Calculated properties

formula & space group & method & result & experimental value \\
\hline
L12 Ni3Sn & - & DFT (PBE) & volume 13.0 Å³ per atom & volume = 13.03 Å³/atom (diffraction) \\
CaRhP & Pnma & r2SCAN, from the Fermi surface & mean plasma frequency 3.15 eV & - \\
Ca3In2N4 & Pnnm & G0W0 from r2SCAN (with r2SCAN's spin-orbit coupling added) & calculated least direct gap by G0W0 with spin-orbit coupling 1.73 eV; calculated excess of the least direct gap over the band gap by G0W0 with spin-orbit coupling 0.00 eV & - \\
PbIBr & Pnma & the learned potential PET-MAD & height above the crystal of the lowest other structure found, as a learned potential alone relaxes both -15 meV per atom & - \\